Na2ZnGe (Cmcm, No. 63); DFT (PBE); mean atomic volume 24 Å3/atom [lab value: volume 23.45 Å³/atom (167 K, diffraction)]
ZnHgTe2 (P-4m2), +1.5% biaxial strain in the (001) plane; DFT-LDA; mean atomic volume 31 Å3/atom
CoPtCu (P3m1), +4.5% biaxial strain in the (0001) plane; EAM (force field); mean atomic volume 13 Å3/atom
alpha-BeBr2, +3% [001] uniaxial strain; PBE+D3(BJ); mean atomic volume 27 Å3/atom [lab value: unstrained BeBr2 (Ibam): volume 26.77 Å³/atom (diffraction)]
CdZn2S3 (P3m1), -1.5% uniaxial strain along [11-20]; DFT (PBE); mean atomic volume 22 Å3/atom
Ga3AlN4 (P3m1, No. 156); RPBE; mean atomic volume 12 Å3/atom
InGaPAs (P-4m2, No. 115); DFT-LDA; mean atomic volume 23 Å3/atom
SnGeP2 (R3m, No. 160); PBE+D3(BJ); mean atomic volume 26 Å3/atom
omeiite (OsAs2); DFT (r2SCAN); mean atomic volume 17 Å3/atom [lab value: volume 16.82 Å³/atom (diffraction)]
GeSiO4 (Ima2, No. 46); rigid-ion Morse (force field); mean atomic volume 21 Å3/atom
In3GaP4 (R3m, No. 160), ε_biax = -0.8% in the (0001) plane; GFN1-xTB (tight binding); mean atomic volume 25 Å3/atom
NiAg2Hg (C2/m), +0.8% biaxial strain in the (100) plane; MACE-MPA-0 (machine-learned potential); mean atomic volume 17 Å3/atom
MgNiO2 (R-3m, No. 166), ε_biax = +2.4% in the (0001) plane; rigid-ion Morse (force field); mean atomic volume 10 Å3/atom
rock-salt AgI; AM05; mean atomic volume 27 Å3/atom [lab value: AgI (P6mm): volume 34.45 Å³/atom (diffraction)]
WTiSi2 (Pm, No. 6); PET-MAD-S 1.6 (machine-learned potential) (remark: doubtful: it relaxed to a cell whose proportions differ from the given one's by over 8%); mean atomic volume 14 Å3/atom
Ga4Se3S (P3m1), +1% uniaxial strain along [1-100]; PBE+D3(BJ); mean atomic volume 24 Å3/atom
diamond-cubic Ge (Fd-3m); GFN1-xTB (tight binding); mean atomic volume 24 Å3/atom [lab value: volume 22.64 Å³/atom (298 K, diffraction)]
TaWSe4 (P-6m2, No. 187), +2% [11-20] uniaxial strain; PBE+D3(BJ); mean atomic volume 21 Å3/atom
L12-ordered Fe3Pt, P = 12 GPa; DFT (PBEsol); mean atomic volume 12 Å3/atom [lab value: Fe3Pt (Pm-3m) at ambient pressure: volume 14.49 Å³/atom (diffraction)]
GeSi2 (P-3m1, No. 164), ε_biax = -1.2% in the (0001) plane; DFT (PBEsol); mean atomic volume 21 Å3/atom
ZnIn2S4 (C2); DFT (r2SCAN); mean atomic volume 24 Å3/atom [lab value: ZnIn2S4 (R3m): volume 22.90 Å³/atom (diffraction)]
HfWNbN3 (Imm2), at 16 GPa; DFT (PBEsol); mean atomic volume 10 Å3/atom
Hg2SeTe (P3m1, No. 156), +1.2% [11-20] uniaxial strain; Stillinger-Weber (force field); mean atomic volume 31 Å3/atom
α-Si3N4 (P31c), -0.8% uniaxial strain along [11-20]; DFT (PBE); mean atomic volume 11 Å3/atom [lab value: unstrained Si3N4 (P31c): volume 10.49 Å³/atom (diffraction)]
VCr2N3 (P-6m2, No. 187); DFT (PBE); mean atomic volume 8 Å3/atom
InAgO (P4/mmm, No. 123); DFT (r2SCAN); mean atomic volume 17 Å3/atom
Ti2SiGe (Immm); PET-OMAD-S (machine-learned potential); mean atomic volume 15 Å3/atom
Au4Ag (C2/m, No. 12), +0.5% [010] uniaxial strain; PET-OMAD-S (machine-learned potential); mean atomic volume 17 Å3/atom
RhSi (P21/c, No. 14), ε_biax = -1.5% in the (100) plane; DFT (PBE); mean atomic volume 13 Å3/atom [lab value: unstrained RhSi (P21/c): volume 13.04 Å³/atom (diffraction)]
ZnCdTe2 (P-4m2), +2.4% biaxial strain in the (001) plane; bond-order (force field); mean atomic volume 31 Å3/atom
anti-NiAs-type NbN, P = 20 GPa; vdW-DF-cx; mean atomic volume 10 Å3/atom [lab value: NbN (P63/mmc) at ambient pressure: volume 10.55 Å³/atom (diffraction)]
TaNbO4 (Cmmm), at 6 GPa; SevenNet-0 (machine-learned potential); mean atomic volume 12 Å3/atom